With PBE, we obtain for intermetallic Ti2Nb5 (C2/m) an atomic volume of 18 Å³/atom.
As measured, FeCo (Pm-3m) has a saturation moment per atom of 2.5 μB (0 K). Calculations on B2 FeCo with LDA yield a magnetic moment per atom of 2.2 μ_B/atom.
Calculations on a Sn-on-P substitution in palladium thiophosphate (Pd3P2S8) (P-3m1) (on 1 of 4 sublattice sites) with PBE+D3(BJ) (remark: doubtful) yield a total magnetic moment per cell of 0.209 μB and a maximum local spin moment of 0.037 μB.
Calculations on a nanosheet of titanium(III) oxybromide (TiOBr) (Pmmn) (1 ML) with r2SCAN+rVV10 (remark: doubtful) yield an energy of cleavage of 0.2 J/m2.
Experimentally, CaH2O2 (P-3m1) has a volume of 11.04 Å³/atom (diffraction). Calculations on CaH2O2 (P-3m1) with r2SCAN+D3(BJ) yield an atomic volume of 10 Å³/atom.
Measurements on bulk PbSe (NaCl type, Fm-3m) find a band gap of 0.26 eV (at L). Calculations on a (001) slab of clausthalite (lead monoselenide) (12.2 Å thick film) with HSE06@PBE yield a calculated VBM–CBM gap of 1.2 eV.
With SevenNet-l3i5 (machine-learned potential), we obtain for intermetallic Sc4CuAgAl2 (P4/mmm) an E_mix (ref. Sc2CuAl and Sc2AgAl, both Fm-3m) of -0.334 meV atom⁻¹.
With PBE, we obtain for tantalum niobium carbide (Ta2NbC3) (Immm) an atomic volume of 11 Å³/atom.
Calculations on the (11-20) Ga5PAs2Sb2 surface (R3m) (8.2 Å thick film) with r2SCAN yield an EA of 3.9 eV.
With LDA, we obtain for a (100) slab of indium gallium phosphide (InGaP2) (Pmn2_1) (4.0 Å thick film) an ionisation energy of 5.9 eV.
Calculations on lanthanum lutetium yttrium oxide (LaLuY2O6) (Pm) with SevenNet-l3i5 (machine-learned potential) yield an atomic volume of 14 Å³/atom.
In experiments on BaRu2As2 (I4/mmm), a = 4.152, c = 12.25 Å (ThCr2Si2-type tetragonal, 300 K, powder XRD). Calculations on ThCr2Si2-type BaRu2As2 (I4/mmm) with PBE yield a cell parameter a of 4.196 Å and a unit-cell parameter c of 12.32 Å.
Calculations on the (010) Ta3CN2 surface (Amm2) (13.8 Å thick film) with LDA yield a density of states within about 0.2 eV of the Fermi energy of 0.376 states/eV per atom.
When CuTi (P4/nmm) is measured, the formation enthalpy is -22.2 kJ/mol (powder, calorimetry). Calculations on γ-CuTi with PBEsol yield an enthalpy of formation of -0.2 eV/atom.
With LDA, we obtain for a neutral Ru monovacancy in orthorhombic ruthenium diboride (24 atoms per supercell) a density of states within about 0.4 eV of the Fermi energy of 0.269 states/eV per atom.
With PBE+D3(BJ), we obtain for neutral antisite Ga on the Te sublattice (site 1 of 2) in Ga2TeSe (P3m1) (32 atoms per supercell) an average outward breathing displacement of the defect's nearest neighbours of 0.030 Å and a largest host-atom relaxation distance of 0.085 Å.
With LDA, we obtain for a (11-20) slab of nickel gold aluminum antimonide (Ni2AuAlSb2) (R3m) (6.2 Å thick film) (remark: doubtful) a density of states within about 0.2 eV of the Fermi energy of 0.642 states/eV per atom.
With HSE06@PBE, we obtain for a (100) slab of sodium mercury oxide (Na2HgO2) (I4/mmm) (6.9 Å thick film) an EA of 2.1 eV.
With PBEsol, we obtain for a (10-10) slab of yttrium scandium nitride (YSc2N3) (P-3m1) (5.6 Å thick film) a surface formation energy of 3.1 J/m2.
With PBEsol, we obtain for the (0001) ilmenite magnesium metastannate surface (4.7 Å thick film) a surface formation energy of 0.9 J/m2.
Calculations on tin germanide (SnGe) (Fmmm) with LDA yield an atomic volume of 22 Å³/atom.
With vdW-DF-cx, we obtain for scandium aluminum nitride (ScAlN2) (C2/m) (remark: doubtful: it includes the strain energy of another functional's geometry) an enthalpy of formation of -1.7 eV/atom.
Measurements on SiO2 (phase not stated) find an electron affinity of 0.9 eV. With PBE+rVV10L, we obtain for the (001) alpha-cristobalite silicon(IV) oxide surface (7.0 Å thick film) an EA of 4.6 eV.
Calculations on MgPbF4 (P4/mmm) with LDA yield an atomic volume of 13 Å³/atom.